Simulation summary

1. tetragonal Co$_{2}$Ir (I4/mmm, no. 139), at a pressure of 5 GPa: DFT (PBEsol) net moment 0.00 μB per atom
2. Hf2SeTe3 (Pm): DFT (r2SCAN) volume 31.2 Å³ per atom
3. orthorhombic Sn$_{2}$BiTaO$_{6}$ (Amm2, no. 38): AM05 calculated band gap 2.13 eV
4. orthorhombic MgHfTiO$_{5}$ (Amm2, no. 38), ε$_{biax}$ = -2% in the (100) plane: SevenNet-0 (machine-learned potential) energy relative to the unstrained cell 10.22 meV/atom, mean in-plane stress, positive in tension -6.643 GPa
5. cubic ScPb$_{2}$PSe$_{6}$ (Fm$\bar{3}$m, no. 225): PET-MAD-S 1.6 (machine-learned potential) volume 25.3 Å³ per atom
6. monoclinic HfMoN$_{2}$O$_{2}$ (C2/m, no. 12): PET-OMat-S (machine-learned potential) volume 14.1 Å³ per atom
7. trigonal MoSeTe (P$\bar{3}$m1, no. 164), biaxially strained by +3% in the (0001) plane, cell otherwise fixed: PET-OMAD-S+D3(BJ) (machine-learned potential) (remark: without LO-TO splitting) top optical phonon 322 cm⁻¹
8. OsAl2 (I4/mmm), -0.8% biaxial strain in the (001) plane: DFT (PBE) lattice constant a 3.158 Å, lattice constant c 8.382 Å, density 9.699 g/cm³, mean distance to the nearest neighbour 2.611 Å, shortest distance from Os to its first shell of neighbours 2.611 Å, longest distance from Os to its first shell of neighbours 3.158 Å [experimental value: unstrained OsAl2 (MoSi2 type, I4/mmm): a = 3.162, c = 8.302 Å]
9. tetragonal TiWAl$_{6}$ (P4/mmm, no. 123): PW91 volume 15.5 Å³ per atom
10. orthorhombic Pt$_{3}$Pd$_{3}$GeSi$_{2}$ (Amm2, no. 38), ε$_{biax}$ = -2.4% in the (001) plane: PET-OMat-S (machine-learned potential) volume 15.1 Å³ per atom
11. hexagonal ScN (scandium mononitride) (P6$_{3}$/mmc, no. 194), +2.25% [0001]/[1$\bar{1}$00] shear strain: DFT-LDA energy relative to the unstrained cell 2.783 meV/atom, shear stress 3.072 GPa
12. trigonal Sn$_{4}$SiGe$_{3}$ (P3m1, no. 156), biaxially strained by +3% in the (0001) plane, cell otherwise fixed: GFN1-xTB (tight binding) energy relative to the unstrained cell 19.23 meV/atom, mean in-plane stress, positive in tension 3.375 GPa
13. trigonal Cu$_{2}$SSe (P3m1, no. 156), -1.5% axial strain in the [11$\bar{2}$0] direction: rev-vdW-DF2 calculated band gap 0.00 eV
14. body-centered tetragonal zinc(II) oxide: vdW-DF-cx volume 12.6 Å³ per atom [experimental value: ZnO (P63mc): volume = 11.90 Å³/atom (293 K, diffraction)]
15. rhombohedral Zn$_{2}$TiGeO$_{6}$ (R3, no. 146): rigid-ion Morse (force field) (remark: without LO-TO splitting) top optical phonon 833 cm⁻¹
16. tetragonal RbGaCuN$_{2}$ (P$\bar{4}$m2, no. 115): PET-MAD-S 1.6 (machine-learned potential) energy of formation 0.14 eV per atom
17. trigonal TaMoSe$_{4}$ (P$\bar{3}$m1, no. 164), ε$_{biax}$ = -1.5% in the (0001) plane: PBE+D3(BJ) strain normal to the (0001) plane 0.486 %
18. rhombohedral La$_{2}$Ag$_{4}$ZnPb (R$\bar{3}$m, no. 166): PET-OMAD-S (machine-learned potential) energy of formation -0.23 eV per atom
19. rhombohedral MgZnO$_{2}$ (R3m, no. 160): PBE+D3(BJ) calculated smallest direct gap 1.774 eV [experimental value: MgZnO2 (alloy, P63mc): band gap = 4.5 eV (film)]
20. Sn4S5Se3 (Cm), Cm order with 33% unlike pairs: PBE+D3(BJ) hole mass (harmonic mean over directions) 0.581 m_e
21. Ga6P3As2Sb (Cm): DFT (PBEsol) (remark: doubtful: the gap is so narrow that the bands may be inverted) mean electron mass 0.07 electron masses
22. trigonal MoSnS$_{3}$Se (P3m1, no. 156): TPSS density of states within about 0.4 eV of the Fermi level 0.169 states/eV per atom
23. ZrPtAs2Br2 (Pm), on the lattice of ZrPtP2Br2: rVV10 (remark: doubtful) density of states within about 0.2 eV of the Fermi level 0.348 states/eV per atom
24. wurtzite indium(III) antimonide (P6$_{3}$mc, no. 186), biaxially strained by +1.6% in the (0001) plane, cell otherwise fixed: DFT (PBE) mean distance to the nearest neighbour 2.899 Å, shortest distance from In to its first shell of neighbours 2.899 Å, longest distance from In to its first shell of neighbours 2.906 Å
25. monoclinic Ag$_{2}$PbGeS$_{4}$ (C2/m, no. 12): DFT (PBEsol) density of states within about 0.2 eV of the Fermi level 0.319 states/eV per atom
26. wurtzite boron monoarsenide (P6$_{3}$mc, no. 186): MS2 bulk modulus 148 GPa [experimental value: BAs (cubic, F-43m): bulk modulus = 148 GPa]
27. GaTe (gallium(II) telluride), freestanding sheet: PBE+D4 electron affinity 3.77 eV
28. Hf$_{4}$SeS$_{3}$Te$_{4}$, freestanding sheet: DFT (PBEsol) density of states within about 0.2 eV of the Fermi level 0.195 states/eV per atom
29. monoclinic GeSi$_{3}$O$_{8}$ (C2, no. 5), ε$_{biax}$ = -0.5% in the (001) plane: DFT (PBE) longest distance from Ge to its first shell of neighbours 1.756 Å, strain normal to the (001) plane -0.034 %
30. rhombohedral PbSnBr$_{4}$ (R$\bar{3}$m, no. 166): rev-vdW-DF2 bulk modulus 16 GPa
31. laurite (ruthenium disulphide): rev-vdW-DF2 hole mass (harmonic mean over directions) 0.957 m_e
32. cubic SrPbO$_{3}$ (strontium metaplumbate) (Pm$\bar{3}$m, no. 221): DFT (r2SCAN) density of states within about 0.2 eV of the Fermi level 0.086 states/eV per atom